[PBE+U] EuIr2In9 (P6/mmm): largest spin moment on one atom = 6.770 μB
[PBEsol] SnTiO3 (tin titanium oxide) (Amm2, no. 38), at 10 GPa: lattice constant a = 3.798 Å, lattice constant b = 5.488 Å, lattice constant c = 5.545 Å, density = 6.165 g/cm³, mean distance to the nearest neighbour = 1.922 Å, longest distance from Sn to its first shell of neighbours = 2.466 Å
[CHGNet 0.3.0 (machine-learned potential)] CeO2 (P42/mnm): energy relative to the fluorite structure = 96.49 meV/atom
[MACE-MPA-0 (machine-learned potential)] VMoN2 (vanadium molybdenum nitride) (P-6m2, no. 187), +1% uniaxial strain along [11-20]: energy relative to the unstrained cell = 1.115 meV/atom, uniaxial stress, positive in tension = 3.800 GPa
[PBEsol] bcc In: lattice constant a = 3.721 Å, density = 7.401 g/cm³, mean distance to the nearest neighbour = 3.222 Å; vs observed: In (distorted ccp, I4/mmm): density = 7.31 g/cm³
[PBE] Hf2Zr3O10 (hafnium zirconium oxide) (R-3m, no. 166), +3% biaxial strain in the (11-20) plane: hole mass (harmonic mean over directions) = 0.723 m_e, energy relative to the unstrained cell = 22.45 meV/atom, mean in-plane stress, positive in tension = 10.75 GPa
[PBE] Ni2GaAs (nickel gallium arsenide) (Pmn2_1, no. 31): lattice constant a = 3.472 Å, lattice constant b = 5.451 Å, lattice constant c = 5.848 Å, density = 7.864 g/cm³, mean distance to the nearest neighbour = 2.368 Å
[PBEsol] CoCrGe2 (cobalt chromium germanide) (P2_1, no. 4): density of states within about 0.2 eV of the Fermi level = 0.765 states/eV per atom, spin polarisation near the Fermi level = -16.04 %, largest spin moment on one atom = 0.716 μB
[PBEsol] ScPb2NbO6 (scandium lead niobium oxide) (Amm2, no. 38), -1% biaxial strain in the (001) plane: volume = 13.6 Å³ per atom
[PBEsol] delta′-NbN (P63/mmc), -3% biaxial strain in the (11-20) plane: calculated band gap = 0.00 eV; vs observed: unstrained NbN (phase not stated): band gap = 0 eV (a metal, no gap)
[PBEsol] WHfEuKO6 (F-43m, no. 216), at 6 GPa: largest spin moment on one atom = 6.720 μB
[PBEsol] Sn3SSe2 (I4/mmm, no. 139): volume = 25.5 Å³ per atom
[MEAM (force field)] NiFe intermetallic (Pm-3m, no. 221) (remark: without LO-TO splitting): highest zone-center phonon = 253 cm⁻¹
[LDA] WRe (Pm-3m), at 16 GPa: density of states within about 0.2 eV of the Fermi level = 0.816 states/eV per atom
[SevenNet-0 (machine-learned potential)] Sr2SiN2Cl2 (C2/m, no. 12): lowest optical phonon at the zone centre (negative if imaginary) = -70.60 cm⁻¹
[PBE] H2PbNi2As2O10 (C2/m, no. 12), on the lattice of H2PbRu2As2O10: magnetic moment = 0.12 μB per atom
[HSE06@PBE] In2GeHfO7 (Cm), +1.5% biaxial strain in the (001) plane: calculated band gap = 4.05 eV
[PET-MAD-S 1.6 (machine-learned potential)] Ag5CuSn2 intermetallic (Pm, no. 6): bulk modulus = 83 GPa
[PBE] CoZrP2 (cobalt zirconium phosphide) (P4/nmm, no. 129): elastic constant C33 = 265.9 GPa, elastic constant C44 = 76.07 GPa, Poisson's ratio (Hill average) = 0.274, longitudinal speed of sound in a polycrystal = 6.693 km/s, transverse speed of sound in a polycrystal = 3.736 km/s, elastic Debye temperature = 508.9 K
[r²SCAN+rVV10] Fe3Co4Ni2Si3 (iron cobalt nickel silicide) (P-3m1, no. 164): magnetic moment = 1.28 μB per atom
[HSE06] HfNF (F-43m), -3.6% uniaxial strain along [111]: calculated smallest direct gap = 5.568 eV
[MEAM (force field)] FeCo9 intermetallic (P-6m2, no. 187): elastic constant C44 = 69.19 GPa
[r2SCAN] Ti2V2AlN3 (P63mc): density of states within about 0.4 eV of the Fermi level = 0.555 states/eV per atom
[MACE-MPA-0 (machine-learned potential)] LuBiGa2O6 (lutetium bismuth gallium oxide) (P4/mmm, no. 123): volume = 11.5 Å³ per atom
[MS2] Heusler AlRu2Ta (Fm-3m, no. 225): density of states within about 0.2 eV of the Fermi level = 0.028 states/eV per atom
[PBEsol] Ge3Si3N8 (Pm), -1.5% biaxial strain in the (001) plane: electron effective mass = 0.37 electron masses
[r2SCAN] Cd2NiTa2O8 (cadmium nickel tantalum oxide) (C2/c, no. 15): magnetic moment = 0.15 μB per atom
[PBEsol] NbO2 (niobium oxide) (I4_1/amd, no. 141), +1% uniaxial strain along [110], other dimensions held: density of states within about 0.2 eV of the Fermi level = 0.256 states/eV per atom, energy relative to the unstrained cell = 1.403 meV/atom, uniaxial stress, positive in tension = 4.305 GPa
[PBEsol] PbF2 (lead fluoride) (Fm-3m, no. 225), +3% biaxial strain in the (111) plane: calculated band gap = 4.29 eV; vs observed: unstrained PbF2 (Fm-3m): band gap = 5.84 eV (298 K, reflectance)
[r2SCAN] TaMoCN (R3m) (remark: doubtful: it includes the strain energy of another functional's geometry): formation energy = -0.56 eV per atom
[PBEsol] Pb3HfNb2O9 (lead hafnium niobium oxide) (Cmmm, no. 65), -3% biaxial strain in the (001) plane: lattice constant a = 5.593 Å, lattice constant b = 16.65 Å, lattice constant c = 4.142 Å, density = 9.729 g/cm³, mean distance to the nearest neighbour = 2.141 Å, shortest distance from Pb to its first shell of neighbours = 2.742 Å
[r2SCAN] HfZr2VN4 (hafnium zirconium vanadium nitride) (Pmm2, no. 25), spins ferromagnetic: magnetic moment = 0.27 μB per atom